SevenNet-0 (machine-learned potential) gives LaYV2O6 (No. 31) (+1.5% shear strain between [001] and [100]) an energy relative to the unstrained cell of 0.404 meV/atom and a shear stress of 0.673 GPa.

r²SCAN+D3(BJ) gives W2Mo2SSe7 (No. 156) a lattice constant a of 3.283 Å, a lattice constant c of 25.92 Å, a density of 7.856 g/cm³ and a mean distance to the nearest neighbour of 2.508 Å.

PBE gives ScInGa2O6 (No. 146) (+1.6% biaxial strain in the (0001) plane) a static dielectric constant of 19.

GW (G0W0 from LDA) gives HfSSe (No. 156) (-0.5% biaxial strain in the (0001) plane) a calculated smallest direct gap of 2.170 eV.

PBE gives NbMoS3Se (No. 156) (remark: doubtful: it includes the strain energy of another functional's geometry) a formation energy of -0.8 eV per atom.

PBE predicts that an ultrathin sheet of Sn5S9Se (remark: doubtful) has a mean electron effective mass of 0.37 electron masses.

PBEsol gives InGaAs2 (No. 156) (-1% biaxial strain in the (0001) plane) (remark: without LO-TO splitting) a highest zone-center phonon frequency of 251 cm⁻¹.

LDA gives ZrGe2SiO8 (No. 65) an energy relative to the Cmm2 order of -16.55 meV/atom.

LAK gives CoPdCu (No. 164) (-0.75% biaxial strain in the (0001) plane) a calculated band gap of 0.0 eV.

PET-OMat-S (machine-learned potential) gives CdHgBe2Se4 (No. 156) a bulk modulus of 53 GPa.

PBEsol predicts that Co3NiSi8 (No. 221) (-4.5% biaxial strain in the (110) plane) has a density of states within about 0.4 eV of the Fermi level of 0.272 states/eV per atom.

rSCAN gives PtCo3Ge2Si2 (No. 6) (remark: doubtful: the average over energy may be far from the value at the Fermi level itself, and can even change the other way) a density of states within about 0.2 eV of the Fermi level of 0.361 states/eV per atom.

HSEsol predicts that In3Ga3Se5Te (No. 8) has a calculated smallest direct gap of 1.086 eV.

PET-OMat-S+D3(BJ) (machine-learned potential) predicts that 4H-ZnS (+1.6% biaxial strain in the (0001) plane) has a volume of 20 Å³ per atom. Measurements on unstrained ZnS (4-layer polytype, P63mc) find a volume of 19.81 Å³/atom (diffraction).

GW (G0W0 from PBEsol) predicts that 3R-MoTe2 (No. 160) has a calculated band gap of 1.0 eV. When MoTe2 (2H, P63/mmc) is measured, the band gap is 0.88 eV (300 K, infrared measurement at ambient conditions).

PBE predicts that Hg4ZnSe5 (No. 160) (-1% uniaxial strain along [0001]) has a volume of 29 Å³ per atom.

r2SCAN predicts that OsFe3B8 (No. 38) (on the lattice of OsRu3B8) has a density of states within about 0.4 eV of the Fermi level of 0.336 states/eV per atom.

PBE predicts that AlGaN2 (No. 166) has a calculated smallest direct gap of 2.613 eV.

r2SCAN predicts that MoRu2Pt2Al4 (P3m1) (remark: doubtful: the average over energy may be far from the value at the Fermi level itself, and can even change the other way) has a density of states within about 0.2 eV of the Fermi level of 0.664 states/eV per atom.

PBE predicts that Ag2ClBr (No. 74) has an energy relative to the R-3m order of 1.038 meV/atom.

PBE gives CsBrF (No. 139) (+1.5% biaxial strain in the (001) plane) an energy relative to the unstrained cell of 1.547 meV/atom and a mean in-plane stress, positive in tension of 0.524 GPa.

WC predicts that a sheet of MoSSe has a calculated smallest direct gap of 1.603 eV.

EAM (force field) gives Ag2PdAl (No. 156) (at 2.5 GPa) (remark: doubtful: it relaxed to a cell whose proportions differ from the given one's by over 8%) a volume of 16 Å³ per atom.

PET-OMat-S (machine-learned potential) gives Si3Ge5 (Pmm2) (+0.75% biaxial strain in the (100) plane) a volume of 23 Å³ per atom.

HSE06 gives willemite-II Si3N4 a calculated smallest direct gap of 5.661 eV. Experimentally, Si3N4 (cubic spinel, Fd-3m) has a band gap of 4.8 eV (powder, soft X-ray absorption and emission spectroscopy).

PBE predicts that ZnGePAs (No. 24) (+1% uniaxial strain along [010]) has a lattice constant a of 5.579 Å, a lattice constant b of 5.700 Å, a lattice constant c of 11.09 Å, a density of 4.595 g/cm³, a mean distance to the nearest neighbour of 2.407 Å and a shortest distance from Ge to its first shell of neighbours of 2.382 Å.

PET-MAD-S 1.6 (machine-learned potential) predicts that MgSiPAs (No. 160) has an elastic constant C44 of 21.99 GPa, a Poisson's ratio (Hill average) of 0.322, a longitudinal speed of sound in a polycrystal of 5.476 km/s, a transverse speed of sound in a polycrystal of 2.804 km/s and an elastic Debye temperature of 330.9 K.

SevenNet-0 (machine-learned potential) gives Co4AlSi (No. 187) an elastic constant C44 of 37.04 GPa.

PBEsol predicts that CsRbTeI6 (No. 216) (+3% uniaxial strain along [001]) has a density of 4.702 g/cm³, a mean distance to the nearest neighbour of 3.181 Å, a shortest distance from Te to its first shell of neighbours of 2.928 Å, a longest distance from Te to its first shell of neighbours of 2.940 Å and a mean transverse strain of -0.893 %.

PBE+U predicts that LiNiF4 (Cmmm) (remark: doubtful) has a hole mass (harmonic mean over directions) of 1.998 m_e.

rev-vdW-DF2 gives SbBN2 (No. 164) (+4.5% uniaxial strain along [0001]) a hole mass (harmonic mean over directions) of 0.587 m_e, an energy relative to the unstrained cell of 1.804 meV/atom and a uniaxial stress, positive in tension of 0.957 GPa.

SevenNet-0 (machine-learned potential) gives NiGaAs (No. 216) (remark: without LO-TO splitting) a highest zone-center phonon frequency of 191 cm⁻¹.